Fe<sub>2</sub>Ni<sub>7</sub> (P-62m, no. 189), neutral nickel antisite on the iron site, 27-atom cell; DFT-r2SCAN; density of states within about 0.4 eV of the Fermi energy 0.929 states/eV per atom; spin polarization around the Fermi energy -67.72 %; M<sub>tot</sub> per cell 29.91 μB; largest single-site spin moment (m<sub>max</sub>) 3.091 μB
MgCd<sub>2</sub>S<sub>3</sub> (Cm, no. 8), neutral sulfur vacancy (site 1 of 6), 36-atom cell, from the pure elements; PET-OMat-S (machine-learned potential); formation enthalpy 3.5 eV
Pb<sub>4</sub>Sn<sub>4</sub>Se<sub>2</sub>TeS<sub>5</sub> (Immm, no. 71); CAM-B3LYP; average volume per atom 29 Å³/atom
VCr<sub>2</sub> (I4/mmm, no. 139), (001) surface, 12.9 Å film; DFT-r2SCAN (remark: doubtful); vacuum work function 3.7 eV
Ir<sub>2</sub>Rh<sub>3</sub>Co<sub>5</sub> (P3m1, no. 156); MACE-MPA-0 (machine-learned potential); Voigt–Reuss–Hill shear modulus 120.0 GPa; Hill-averaged Young's modulus 312.1 GPa; elastic stiffness coefficient c<sub>11</sub> 480.7 GPa; elastic stiffness coefficient c<sub>12</sub> 196.3 GPa; elastic stiffness coefficient c<sub>13</sub> 149.6 GPa; elastic stiffness coefficient c<sub>33</sub> 407.7 GPa
W<sub>2</sub>Ni<sub>3</sub>IrCo<sub>2</sub> (Pm, no. 6); AM05; density of states within about 0.4 eV of the Fermi energy 0.822 states/eV per atom
In<sub>3</sub>Al<sub>3</sub>P<sub>5</sub>As (P1, no. 1), silicon-on-indium substitution (site 2 of 3), 1 in 6; DFT-HSE06 (remark: doubtful: it includes the strain energy of another functional's geometry); substitution energy E<sub>sub</sub> 1.5 eV
Mn<sub>3</sub>Fe<sub>3</sub>PtNi (P4mm, no. 99); DFT-r2SCAN (remark: doubtful: the cell isn't fully relaxed); density of states within about 0.4 eV of the Fermi energy 0.637 states/eV per atom; spin polarization around the Fermi energy -54.40 %; largest single-site spin moment (m<sub>max</sub>) 3.753 μB
Ag3Te2 (P-421m), (101) surface, 8.3 Å film; DFT-r2SCAN (remark: doubtful: this method may have relaxed the cell to another structure than the given one); surface energy σ 0.3 J m⁻²
Y<sub>3</sub>Ag<sub>2</sub>In (P4/mmm, no. 123), (110) surface, 10.2 Å film; DFT-HSE06; vacuum work function 3.5 eV
Fe (R-3m), (0001) surface, 19.3 Å film; DFT-r2SCAN; surface energy σ 3.0 J m⁻² [measured: Fe (δ, Im-3m): mean surface energy = 2.08 J/m² (solid at melting point)]
Sc2AsSb (P63/mmc), Bi substituting for Sb, 1 in 8; DFT-PBEsol (remark: doubtful); density of states within about 0.4 eV of the Fermi energy 0.313 states/eV per atom
Zr<sub>3</sub>AlS (Cmcm, no. 63); TM; density of states within about 0.4 eV of the Fermi energy 0.686 states/eV per atom
AgCuF<sub>6</sub> (R-3, no. 148); DFT-PBEsol; wavenumber of the lowest-lying optical phonon at the Brillouin zone centre (negative if imaginary) 86.40 cm⁻¹
Mg<sub>2</sub>HgZnTe<sub>4</sub> (Pm, no. 6), neutral tellurium vacancy (next to 1 Hg and 3 Mg), 32-atom cell, from the pure elements; DFT-PBEsol; formation enthalpy 2.0 eV
Mg<sub>3</sub>Hf<sub>3</sub>Zr (P6<sub>3</sub>/m, no. 176); PET-MAD-S 1.6 (machine-learned potential); elastic stiffness coefficient c<sub>44</sub> 26.73 GPa; VRH Poisson's ratio 0.326; aggregate compressional wave velocity V<sub>P</sub> 3.687 km s⁻¹; polycrystalline shear wave velocity 1.874 km s⁻¹; Debye characteristic temperature from elastic data 222.8 K
RhPd<sub>5</sub> (Cmmm, no. 65), (100) surface, 7.7 Å film; DFT-r2SCAN (remark: doubtful); density of states within about 0.2 eV of the Fermi energy 1.992 states/eV per atom
Hf<sub>6</sub>Sn<sub>2</sub>Ge (P-62m, no. 189); DFT-PBEsol; density of states within about 0.4 eV of the Fermi energy 0.452 states/eV per atom
Sb<sub>2</sub>S<sub>3</sub> (P-1, no. 2); HSE06+D3; average volume per atom 29 Å³/atom [measured: Sb2S3 (Pnma): volume = 24.37 Å³/atom (diffraction)]
RuAl<sub>2</sub> (Fddd, no. 70), hafnium-on-aluminum substitution, 1 in 16; DFT-r2SCAN; a-axis lattice constant 4.752 Å; b-axis lattice constant 8.026 Å; lattice parameter c 8.908 Å; average bond length at the dopant site (10 nearest neighbors) 2.739 Å; relative variation of the volume per atom 3.003 %
Au<sub>2</sub>Ga<sub>2</sub>Sb (P6<sub>3</sub>/mmc, no. 194); DFT-HSE06; density of states within about 0.4 eV of the Fermi energy 0.317 states/eV per atom
Au3Ge2 (P-1), (010) surface, 10.5 Å film; DFT-HSE06; density of states within about 0.2 eV of the Fermi energy 0.344 states/eV per atom
CoNi<sub>2</sub>Cu<sub>2</sub> (I4mm, no. 107); PBEsol+DMFT; largest long-lived d-shell local moment in the paramagnetic state 1.159 μB; largest equal-time local magnetic moment of any d shell 1.701 μB; quasiparticle mass enhancement factor m*/m<sub>b</sub> 2.603
rock-salt YSb (Fm-3m); DFT-r2SCAN; aggregate compressional wave velocity V<sub>P</sub> 4.488 km s⁻¹; polycrystalline shear wave velocity 2.631 km s⁻¹; Debye characteristic temperature from elastic data 279.8 K